Compound & Symmetry & experiment & Functional & Result \\
\hline
CuAl2Cr3Se8 & R3m & - & DFT (r2SCAN) & magnetic moment per atom 0.00 μB per atom \\
K$_4$W$_2$OCl$_{10}$ & I4/mmm & volume = 26.40 Å³/atom (diffraction) & r2SCAN+rVV10 & volume per atom 25.5 A^3/atom \\
Ba2(CN2)Cl2 & C2/m & - & r2SCAN+rVV10 & modulus of rigidity 12 GPa; Young's modulus E 33 GPa \\
ordered K$_{0.5}$Li$_{0.5}$F & C2/c & - & hybrid DFT (HSE06) & calculated direct band gap 8.43 eV; density 2.29 g/cm³; energy relative to competing phases 51 meV atom⁻¹ \\
NaCl-type CdTe & - & - & r2SCAN+rVV10 & magnetic moment per atom 0.00 μB per atom \\
Cr2GeO5 & C2/c & - & r2SCAN+U & maximal altermagnetic spin-splitting energy 0.26 eV; average altermagnetic (AM) splitting of opposite-spin bands 0.056 eV; E(lowest non-altermagnetic order) − E(lowest altermagnetic order) 1.9 meV per magnetic atom \\
LaTa$_2$O$_6$ & P4/mmm & - & DFT (PBE) & ΔE$_f$ -3.02 eV/atom \\
stannite Cu2ZnSiS4 & I-42m & - & hybrid DFT (HSE06) & ΔE$_f$ -0.70 eV/atom \\